Calculated properties

PBEsol gives Mg2HgC3N6 (C2/m, #12) a computed E_g^dir of 1.802 eV.
HSE06 gives a 2D sheet of WMoS3Se (uniaxial strain ε_yy = +1%, y in-plane and ⊥ shortest lattice vector) a computed E_g^dir of 2.100 eV, a directional harmonic mean hole mass ⟨1/m_h*⟩⁻¹ of 0.431 m_e, a strain energy of 1.291 meV per atom and a uniaxial stress (tension positive) of 1.389 N/m.
rVV10 predicts that C8H4N2S2 (P21/c, #14) (under 6 GPa) has a computed E_g^dir of 2.540 eV.
HSE12s predicts that MgCu2SiS2Se2 (C2, #5) has a computed E_g^dir of 2.756 eV and a directional harmonic mean hole mass ⟨1/m_h*⟩⁻¹ of 0.576 m_e.
HSE06 predicts that Ba2CaNAs (P4/mmm, #123) has a computed E_g^dir of 0.280 eV.
evGW0@r²SCAN predicts that Ge2Sb2Se5 (Cm, #8) (uniaxially strained by +1.5% along [100]) has a computed E_g^dir of 0.224 eV.
r2SCAN gives La4Ti3O12 (R-3, #148) ((0001)-plane biaxial strain: +1.6%, cell clamped out of plane) a computed E_g^dir of 3.322 eV. In experiments on unstrained La4Ti3O12 (R-3), the band gap is 3.9 eV (powder, diffuse reflectance).
LDA predicts that CuCd2GaS4 (I-42m, #121) (uniaxially strained by -0.5% along [001]) has a computed E_g^dir of 0.698 eV.
DSH predicts that Zn2LaBiO6 (R-3, #148) has a computed E_g^dir of 4.397 eV.
HSEsol predicts that BaCaHgAs2 (Cmc21, #36) has a computed E_g^dir of 0.749 eV.
HSE06 predicts that RbCd4P2As (R-3m, #166) has a computed E_g^dir of 0.531 eV.
HSE06 gives SiZrGe2O8 (P-42m) a computed E_g^dir of 3.930 eV.
vdW-DF3-opt1 predicts that B3P2As (Pmm2, #25) (under 8 GPa) has a computed E_g^dir of 1.183 eV.
HSE06+D3 gives Ga4Te2SeS (Pm) (+1% uniaxial strain along [010]) a computed E_g^dir of 1.085 eV, a strain energy of 0.637 meV per atom and a uniaxial stress (+ tensile, − compressive) of 0.768 GPa.
HSE06 predicts that Y2InGaAl3As7 (Cm) has a computed E_g^dir of 1.845 eV.
HSE06 gives K2NiF4-type calcium orthogermanate (-0.75% (100) biaxial strain) a computed E_g^dir of 5.763 eV, a median optical excitation energy of 11.78 eV, a strain energy of 1.536 meV per atom and a direction-averaged in-plane stress σ_ip (positive for tension) of -2.563 GPa.